Simulation summary

Hf2SiO (P63/mmc, hexagonal), +1% biaxial strain in the (0001) plane by PET-OMat-S (machine-learned potential) (remark: without LO-TO splitting) → top optical phonon 383 cm-1
Ti3Ni2Ga (P4/mmm, tetragonal) by HSE06 (remark: without LO-TO splitting) → top optical phonon 278 cm-1
HfPt2S6 (C2/m, monoclinic) by r²SCAN+rVV10 (remark: without LO-TO splitting) → top optical phonon 353 cm-1
InGaAsSb (Pmm2, orthorhombic), -1.5% uniaxial strain along [100] by MACE-MPA-0+D3(BJ) (machine-learned potential) (remark: without LO-TO splitting) → top optical phonon 236 cm-1
Hg2Mg4SeTe5 (P3m1, trigonal), -1.6% uniaxial strain along [11-20] by PET-OMat-S (machine-learned potential) (remark: without LO-TO splitting) → top optical phonon 286 cm-1
Sr4Ga2Al (R-3m, rhombohedral) by SevenNet-0 (machine-learned potential) (remark: without LO-TO splitting) → top optical phonon 150 cm-1
Ba2NiTeO6 (Fm-3m) by SevenNet-l3i5 (machine-learned potential) (remark: not the ground state; without LO-TO splitting) → top optical phonon 679 cm-1; vs experimental value: Ba2NiTeO6 (R-3m): highest zone-centre phonon = 752 cm⁻¹ (polycrystal, 300 K, Raman)
TiPt8 (I4/mmm, tetragonal) by GGA-PBEsol (remark: without LO-TO splitting) → top optical phonon 228 cm-1